WTiC2 (P-6m2) by DFT-PBE -> atomic volume 12.0 Å3/atom
ZrNbO4 (R-3m, #166) by MACE-MPA-0 (machine-learned potential) -> bulk modulus B_0 260 GPa
rock-salt LaAs (Fm-3m), at 3 GPa by DFT-PBEsol -> a-axis lattice constant 6.034 Å, density 6.464 g/cm³, mean nearest-neighbour distance 3.017 Å, shortest bond length from La to its first coordination sphere 3.017 Å, longest La–neighbour distance in the first coordination sphere 3.017 Å, relative volume variation -3.798 % [observed: LaAs (rock salt, Fm-3m) at ambient pressure: a = 6.14 Å]
chalcopyrite copper aluminum ditelluride, +2.4% uniaxial strain along [110] by PW91 -> computed lowest direct band-gap energy E_dir 0.918 eV [observed: unstrained CuAlTe2 (I-42d): band gap 2.06 eV]
Bi2FeAlO6 (R-3, #148), +2% biaxial strain in the (0001) plane, other dimensions held by DFT-PBE -> largest on-site spin moment 3.977 μ_B, strain energy 9.062 meV atom⁻¹, average in-plane stress (tensile positive) 6.176 GPa
Mo2S3Se (Pm, #6) by PBE+D3(BJ) -> atomic volume 17.9 Å3/atom
germanium monoxide (P4/nmm, #129), at 1 GPa by GW (G0W0@PBE) -> computed VBM–CBM gap 1.20 eV
CsBr2F (P4/mmm, #123) by revTPSS -> wavenumber of the lowest-lying optical phonon at the Brillouin zone centre (negative if imaginary) -78.07 cm⁻¹
rutile hafnia (P4_2/mnm, #136) by DFT (LDA) -> atomic volume 12.2 Å3/atom [observed: HfO2 (P21/c): volume 11.53 Å³/atom (diffraction)]
β-Si3N4 (P63/m) by DFT (LDA) -> computed lowest direct band-gap energy E_dir 4.283 eV [observed: Si3N4 (cubic spinel, Fd-3m): band gap 4.8 eV (powder, soft X-ray absorption and emission spectroscopy)]
LiAlI4 (P21/m) by PBE+D3(BJ) -> ΔE relative to the P-4m2 configuration -156.3 meV atom⁻¹
Pb3Fe2Ge4O14 (P321, #150) by PBE+U -> a-axis lattice constant 8.629 Å, unit cell dimension c 4.960 Å
Nb4SSe7 (P3m1) by PBE+D3(BJ) (remark: doubtful) -> electronic DOS in a window of about ±0.4 eV centered on the Fermi energy 0.697 states/eV per atom
TaNbO5 (Cm, #8), -2.25% biaxial strain in the (001) plane, other dimensions held by HSE06@PBE -> computed lowest direct band-gap energy E_dir 5.001 eV
LiCu2F5 (Cmcm, #63), +2.4% uniaxial strain along [001] by DFT (r2SCAN) -> total magnetic moment per atom 0.25 μB/atom
Mo5S4Se6 (P-3m1, #164), on the lattice of Sn5S4Se6 by DFT (r2SCAN) -> electronic DOS in a window of about ±0.4 eV centered on the Fermi energy 0.624 states/eV per atom, spin polarization P close to the Fermi level 95.24 %, largest on-site spin moment 2.063 μ_B